* zinc-blende GeSi (F-43m, #216): Boltzmann equation in the hybrid HSE06 relative coherence contribution to the lattice thermal conductivity at 300 K (BTE, HSE06) 0.23 %, highest-to-lowest directional ratio of lattice thermal conductivity κl at 300 K obtained by solving the BTE with HSE06 1.00, lowest directional lattice thermal conductivity at 300 K from the Boltzmann transport equation with HSE06 136.17 W m-1 K-1, mode-averaged phonon linewidth normalized by frequency at 300 K with the HSE06 hybrid functional 0.1 %, direction-averaged lattice thermal conductivity κ_lat at 300 K from the HSE06 phonon BTE 136.17 W m-1 K-1
* AsGe2P3Zn2 (C2, #5): derived from AMSET without the carriers' screening of phonons (r²SCAN's bands fitted to HSE06's, with spin-orbit coupling), and from the phonons' Boltzmann equation (r²SCAN) maximum figure of merit zT under electron doping at 300 K based on the computed lattice thermal conductivity 0.0511
* Ge4ScZr (Pmmn, #59): r2SCAN atomic volume 18 Å3/atom
* Ba4In2Se5Te2 (P4/mbm, #127): HSE06, with r²SCAN's spin-orbit correction calculated energy gap of the photodiode's absorbing layer 2.51 eV
* Al6Ti7 (02-21) surface (R-3m, #166): r2SCAN surface energy γ 1.8 J/m^2
* barium diuranate (I4_1/amd, #141): AMSET without the carriers' screening of phonons (r²SCAN's bands fitted to HSE06's, with spin-orbit coupling) fraction of electron scattering due to polar phonons in the pure crystal at 900 K 100 %, ratio of the maximum n-type power factor along the best axis to the worst-axis power factor at the same carrier concentration (AMSET, 900 K) 8.5, n-type PF_max at 900 K (AMSET, best axis) 0.9 μW/(cm K²), σ (AMSET, ne = 10¹⁹ cm⁻³, T = 900 K) 0.00 S/cm, AMSET-calculated mobility at 900 K for an electron concentration of 10¹⁹ cm⁻³ 0.0 cm²/(V s)
* CdHgSTe (R3m, #160): r²SCAN+rVV10 bulk modulus B 50 GPa
* Ga2O7Sb2Sr (R32, #155): HSE06, of the electrons alone, at long wavelengths linear birefringence 0.139, refr. index 1.803
* Mo2O6V (P4_2/mnm, #136): HSE06 calculated Eg^dir 0.80 eV, density ρ 5.87 g/cc
* GaTeY2 (R-3m, #166): HSE06 atomic volume 27 Å3/atom
* Bi4CaO9 (P2/c, #13): r2SCAN max. principal κL (300 K, BTE, r2SCAN) 1.86 W m-1 K-1
* PbFCl-type samarium oxychloride (001) surface: r2SCAN surface energy γ 0.2 J/m^2
* AsCaP2 (P-1, #2): HSE06 atomic volume 21 Å3/atom
* AlB2-type scandium diboride (P6/mmm, #191): r2SCAN elastic shear modulus 204 GPa, E 455 GPa; vs experimental value: Young's modulus = 480 GPa (experiment quoted from Levchenko et al.)
* praseodymium monosilicide (Pnma, #62): r2SCAN atomic volume 25 Å3/atom
* Al3CoLu2 (P6_3/mmc, #194): r2SCAN magnetic moment 0.0 μ_B/atom
* dicalcium cuprate (Immm, #71): r2SCAN bulk modulus B 125 GPa
* Y3CSe2 (P-3m1): r²SCAN, for the best-conducting or the mean polarisation ħω_p of the lowest plasmon (most conductive polarisation or polarisation average) 1.40 eV
* O6SnTi2 (P-31m, #162): HSE06 calculated Eg^dir 3.96 eV, calculated electronic band gap Eg with SOC included 3.47 eV
* RuIn3 (P42/mnm): DD-r²SCANH with spin-orbit coupling calculated band gap 0.6 eV
* Bi2Ge3Te6 (R3m, #160): r²SCAN+rVV10 spin polarization of the current (negative for minority spin) 0.00 %, RMS Fermi velocity vF,rms 2.87 10⁵ m/s, lowest Drude plasma frequency in any crystal direction 0.72 eV, ρ0λ 225.9 10⁻¹⁶ Ω m², ρλ figure of merit along the optimum axis 204.0 10⁻¹⁶ Ω m², ρλ along the worst axis 287.8 10⁻¹⁶ Ω m²
* Ho4PtSi3 (Pmm2, #25): r2SCAN atomic volume 22 Å3/atom
* MgB4 (Pnma), (210) surface: r²SCAN+rVV10 VBM depth below vacuum 4.4 eV
* CsCl-type CoSc: time-dependent r²SCAN TDDFT principal electron energy-loss peak position 15.8 eV
* YZrNi2 (P21/m): r2SCAN intrinsic (phonon-limited) resistivity along the easy transport direction at 300 K 36.16 uOhm cm
* TiNbO4 (Cmmm): r2SCAN atomic volume 11 Å3/atom
* NaTe6Zr3 (P-31m, #162), spin-orbit: if heavy: Ziman's formula (on r²SCAN's electron-phonon coupling, with PBEsol's spin-orbit correction) phonon-limited TCR at 300 K (r2SCAN, including any SOC correction) 0.344 % per K
* wurtzite-stannite CdCu2S4Si (110) surface: r2SCAN surface energy γ 0.3 J/m^2
* Mg2O5Te (C2/c, #15): HSE06 calculated band gap 4.5 eV
* tin selenide (100) surface (Pnma, #62): r²SCAN+rVV10 VBM depth below vacuum 4.7 eV; vs experimental value: ionisation energy = 4.92 eV (orthorhombic (GeS-type, Pnma), (100) face, XPS secondary cut-off)
* As2In2Sr (P6_3/mmc, #194): HSE06 magnetic moment 0.0 μ_B/atom
* Ge6Mn6Sc (P6/mmm, #191): r²SCAN, for the best-conducting or the mean polarisation (remark: above a zero of ε1 at 0.36 eV that is too damped to count) ħω_p of the lowest plasmon (most conductive polarisation or polarisation average) 19.19 eV